Calculated properties

Calculations on Sc2NbB6 [P6/mmm] with PBEsol yield a volume per atom of 9.4 A^3/atom.
Calculations on LaYCo [Immm] (4 GPa) with PBEsol yield a volume per atom of 22.8 A^3/atom.
Calculations on CdSnAsSb [R3m] with HSE12 yield a volume per atom of 31.5 A^3/atom.
With LDA, we obtain for MoBiAs [Cmc21] a volume per atom of 20.0 A^3/atom.
With TM, we obtain for Ga3AlAs2Sb2 [Pmm2] a volume per atom of 25.5 A^3/atom.
Calculations on GeHfO3 [P21/m] with r²SCAN yield a volume per atom of 13.4 A^3/atom.
Calculations on A15 Cr3Si with r²SCAN+rVV10 yield a volume per atom of 11.2 A^3/atom. Experimentally, it has a volume of 11.81 Å³/atom (diffraction).
Calculations on ZrTiHfS6 [Cm] with r²SCAN+rVV10 yield a volume per atom of 21.6 A^3/atom.
With LDA, we obtain for Zr3Pb [P63/mmc] a volume per atom of 21.5 A^3/atom.
With PBEsol, we obtain for MgZn5Se4Te2 [P31m] a volume per atom of 24.8 A^3/atom.
With MACE-MPA-0 (machine-learned potential), we obtain for Ba2Au2Sn [Immm] (+3% biaxial strain in the (100) plane) a volume per atom of 32.3 A^3/atom.
With GFN1-xTB (tight binding), we obtain for Ga2AlPAs2 [P3m1] (8 GPa) a volume per atom of 20.6 A^3/atom.
With LDA, we obtain for Ba2SH2 [P-3m1] (4.5 GPa) a volume per atom of 22.1 A^3/atom.
With SCAN+rVV10, we obtain for MgLi2SiSSe3 [Cm] a volume per atom of 22.1 A^3/atom.
With r²SCAN, we obtain for Rb2Ca2SbBi [P4mm] (+1.5% uniaxial strain along [100]) a volume per atom of 42.4 A^3/atom.
With r²SCAN, we obtain for Fe8In [I4/mmm] a volume per atom of 12.8 A^3/atom.
Calculations on LaW2Ge2C [P4/mmm] with rev-vdW-DF2 yield a volume per atom of 17.2 A^3/atom.
With r²SCAN, we obtain for BaSrAu2Sn [C2] a volume per atom of 29.0 A^3/atom.
Calculations on TeO3 [R-3c] (6 GPa) with PBEsol yield a volume per atom of 11.0 A^3/atom. When TeO3 (R-3c) at ambient pressure is measured, the volume is 11.27 Å³/atom (diffraction).
With SevenNet-0 (machine-learned potential), we obtain for Ga2InAsS3 [Cm] a volume per atom of 24.7 A^3/atom.
With PET-OMat-S (machine-learned potential), we obtain for Ba4PI4Br [C2/m] ((100) in-plane biaxial strain of +1.6%) a volume per atom of 49.3 A^3/atom.
With r²SCAN-L, we obtain for SrCaPb2TeSeS2 [Pm] a volume per atom of 29.1 A^3/atom.
With r²SCAN, we obtain for K4HClBr2 [P2/m] a volume per atom of 32.0 A^3/atom.
Calculations on Zn2SSe [P-4m2] with PET-OMat-S+D3(BJ) (machine-learned potential) yield a volume per atom of 21.0 A^3/atom.